Crystal	Space group	System	Functional	Result	observed
Ag$_3$SbS$_2$Se$_2$	C2, monoclinic	-	optPBE-vdW	calculated energy band gap 0.2 eV	-
Nb3V2Cr	Cmmm	+3.6% biaxial strain in the (001) plane, other dimensions held	vdW-DF3-opt2	calculated energy band gap 0.0 eV	-
intermetallic Au$_3$Pd$_2$	Immm, orthorhombic	-	HSE12	calculated energy band gap 0.0 eV	-
methane	I-43m, cubic	-	HSE06+BSE	binding energy E$_b$ of the lowest-energy direct exciton 2.008 eV; optical gap (lowest bright exciton) 7.444 eV; 589 nm refractive index with excitonic contributions included 1.519	-
Ba$_2$MgSeO$_6$	Fm-3m, cubic	-	GGA-PBEsol	bulk modulus B 128 GPa	-
CsCl-type TiRu	-	ε_[111] = -3%, uniaxial	GGA-PBEsol	volume per atom 14 Å³ per atom	unstrained TiRu (Pm-3m): volume = 14.42 Å³/atom (diffraction)
intermetallic BaPd$_2$Zn	R-3m, rhombohedral	-	GGA-PBEsol	bulk modulus B 54 GPa	-
ordered Sn$_{0.375}$Si$_{0.125}$Ge$_{0.5}$	P-43m, cubic	-	PET-OMAD-S (machine-learned potential)	volume per atom 27 Å³ per atom	-